Simulation summary

Crystal	Space group	Case	lab value	Method	Remark	Result
Sc4CNO2	I4/mmm	(100) surface, 9.0 Å film	-	DFT (PBEsol)	-	work function 2.57 eV
tetragonal Mg2YPt9	#123	-	-	r²SCAN+SOC	-	DOS near EF (about ±0.4 eV) 0.744 states/eV per atom
monoclinic Sr3Ag2In9	#12	neutral interstitial H atom (H_{i}), 28-atom cell	-	EV93	-	DOS near EF (about ±0.4 eV) 0.292 states/eV per atom
angelellite (Fe4As2O11)	P-1	-	ordered moment = 4.37 μB (for Fe, neutron powder diffraction)	HSE06 hybrid DFT	not the ground state	computed largest energy gap near the Fermi level 2.444 eV; computed E_gap (HOMO-LUMO) 2.444 eV; max. atomic spin moment ms 4.156 Bohr magnetons
rhombohedral LaYS2(11-20) surface	#166	3.9 Å film	-	BLYP	doubtful: it includes the strain energy of another functional's geometry	surface energy 0.86 J/m²
Hf3Zr2Se10	-	free-standing 2D crystal	-	r2SCAN meta-GGA	-	computed largest energy gap near the Fermi level 0.727 eV; computed E_gap (HOMO-LUMO) 0.727 eV
tetragonal lanthanum vanadate	#88	Cl replacing O (Cl_{O}), 12.5% Cl	-	TASK	-	net spin magnetisation per cell 1 Bohr magnetons; max. atomic spin moment ms 1.041 Bohr magnetons
cubic Zr2CuTe4	#227	neutral Zr on the Cu site (Zr_{Cu}), 28-atom cell	-	HSE06 hybrid DFT	-	DOS near EF (about ±0.4 eV) 0.486 states/eV per atom
RuCoNi	I4mm	(100) surface, 10.2 Å film	-	r2SCAN meta-GGA	-	surface energy 2.39 J/m²
orthorhombic Zr3NbN3(001) surface	#63	9.2 Å film	-	HSE06 hybrid DFT	-	computed band gap Eg 0.00 eV
ScZr2Zn6	-	(10-10) surface slab, about 13 Å thick ({11-20} on the underlying hexagonal axes), with Mg for the outermost Zn	-	DFT (PBEsol)	-	avg. NN distance rNN 2.669 Å; thickness between the outermost atoms 12.34 Å; nearest-neighbour distance from a substitution site to the rest of the slab 2.985 Å
trigonal Y9Al3N2	#164	-	-	r2SCAN meta-GGA	-	cell parameter a 6.768 Å; unit cell dimension c 8.307 Å
rhombohedral Na2SrSnI6	#146	neutral Sr monovacancy (V_{Sr}), 40-atom cell	-	r2SCAN meta-GGA	-	mean radial displacement of the defect's first coordination shell (positive outward) -0.053 Å; maximum host-atom displacement 0.458 Å
monoclinic magnesium heptaboride	#12	-	MgB7 (Imma): band gap = 1.9 eV (single crystal, UV-vis spectroscopy)	HISS	-	computed largest energy gap near the Fermi level 2.501 eV; computed E_gap (HOMO-LUMO) 2.501 eV
WPd2	I4/mmm	neutral Pd-on-W antisite, 27-atom cell, Pd-rich	-	r2SCAN meta-GGA	-	defect formation enthalpy ΔHf -0.13 eV
rhombohedral MgPtO3	#161	-	-	MACE-MPA-0 (machine-learned potential)	-	V/N 10.8 Å^3/atom
rhombohedral InGaAl3Sb5(11-20) surface	#160	4.4 Å film	-	SCAN+rVV10	-	computed band gap Eg 1.47 eV
tetragonal CrCo5As	#123	-	-	vdW-DF-cx	doubtful	DOS near EF (about ±0.4 eV) 1.098 states/eV per atom; spin polarisation in the vicinity of the Fermi level -31.93 %; max. atomic spin moment ms 0.858 Bohr magnetons
monoclinic La3CuO6(110) surface	#10	6.3 Å film	-	r²SCAN+D3(BJ)-ATM	-	electron affinity 4.03 eV
orthorhombic Sc6MnGa5	#71	-	-	SevenNet-l3i5 (machine-learned potential)	-	Voigt–Reuss–Hill shear modulus 15.10 GPa; isotropic Young's modulus in the Voigt–Reuss–Hill (VRH) scheme 42.25 GPa; VRH Poisson's ratio 0.399; speed of sound (longitudinal, polycrystalline) 4.238 km s⁻¹; transverse acoustic velocity vT in polycrystalline form 1.737 km s⁻¹; ΘD (elastic) 220.8 K
cubic CuCoCr4S8	#216	neutral Cu interstitial (Cu_{i}), 28-atom cell	-	r2SCAN meta-GGA	-	DOS near EF (about ±0.4 eV) 0.251 states/eV per atom; spin polarisation in the vicinity of the Fermi level 68.67 %; net spin magnetisation per cell 29 Bohr magnetons; max. atomic spin moment ms 2.915 Bohr magnetons
tetragonal ScPSe	#129	-	-	PET-OMat-S (machine-learned potential)	-	formation energy from the elements -1.25 eV per atom
monoclinic RbKAgAs	#11	-	-	vdW-DF	doubtful	orientationally averaged effective hole mass (harmonic average) 2.989 m_0
In2AlAsSb2	I-4m2	(100) surface, 8.8 Å film	-	r2SCAN meta-GGA	-	computed minimum direct band gap 1.089 eV
trigonal Sn2Ge9Si	#156	Al replacing Sn (Al_{Sn}) (site 1 of 2), 1 in 8	-	r2SCAN meta-GGA	-	cell parameter a 4.087 Å; unit cell dimension c 20.12 Å; average distance from the impurity site to the 4 nearest atoms 2.457 Å; volume change per atom -1.364 %
cubic Cs4Cl3Br	#221	neutral Br on the Cl site (Br_{Cl}), 32-atom cell, from the pure elements	-	r2SCAN meta-GGA	-	defect formation enthalpy ΔHf 0.26 eV
hexagonal ZrTaAlC(10-10) surface	#186	5.5 Å film	-	DFT (PBEsol)	-	computed band gap Eg 0.00 eV
CuP2	P21/c	neutral Cu-on-P antisite (5-fold site), 24-atom cell, Cu-rich	-	r2SCAN meta-GGA	doubtful: it includes the strain energy of another functional's geometry	defect formation enthalpy ΔHf 1.88 eV
CsVMo2O8	-	(10-10) surface slab, about 15 Å thick, with Cr for the outermost Mo	-	r2SCAN meta-GGA	-	work function 5.23 eV
tetragonal MnIr2Al3(110) surface	#123	8.3 Å film	-	r²SCAN+rVV10	-	DOS near EF (about ±0.2 eV) 0.456 states/eV per atom; spin polarisation in the vicinity of the Fermi level -16.03 %; max. atomic spin moment ms 4.115 Bohr magnetons
monoclinic Mg2CdSe3	#9	As replacing Se (As_{Se}) (site 2 of 3), 1 in 18	-	r2SCAN meta-GGA	-	cell parameter a 7.337 Å; lattice parameter b 12.83 Å; unit cell dimension c 7.300 Å; average distance from the impurity site to the 4 nearest atoms 2.626 Å; volume change per atom 0.263 %
trigonal MoSi7C8	#156	In replacing Si (In_{Si}) (site 4 of 7), 4.76% In	-	r2SCAN meta-GGA	-	DOS near EF (about ±0.4 eV) 0.155 states/eV per atom